* Ba1 Na2 Se4 Si1 (1 0 0) (I-42m, No. 121), 11.1-Å-thick slab: PBEsol surface energy σ 0.3 J/m2
* Hf2 N3 Y2 (C2/m, No. 12): PBEsol volume per atom 15 Å3/atom
* Al3 In2 P5 (1 0 0) (C2, No. 5), 13.3-Å-thick slab: PBEsol E_vac − E_VBM 4.7 eV
* Ir1 Ni4 Zn5 (1 1 0) (P4/mmm, No. 123), 8.3-Å-thick slab: PBEsol vacuum work function 4.8 eV
* Ba2 In1 O6 Os1 (Fm-3m, No. 225), rubidium at the barium position, 1 of 6 replaced: r²SCAN+D3(BJ) (remark: not the ground state) calculated maximum gap around the Fermi energy 0.775 eV, calculated energy gap between occupied and unoccupied states 0.000 eV
* Ga1 In1 Ni4 Zr2 (P-3m1, No. 164): MACE-MPA-0 (machine-learned potential) lowest zone-center optical phonon frequency (negative if imaginary) 95.40 cm^-1
* Pb2 S1 Se1 (Pm, No. 6), nitrogen at the sulfur position (site 2 of 3), 1 of 6 replaced: HSE06 calculated maximum gap around the Fermi energy 0.773 eV, calculated energy gap between occupied and unoccupied states 0.000 eV; vs experimental value: undoped PbS0.5Se0.5 (alloy, Fm-3m): band gap = 0.33 eV (300 K)
* PtBiSe (P213), W substituting for Bi, 1 in 8: r2SCAN substitution energy 2.7 eV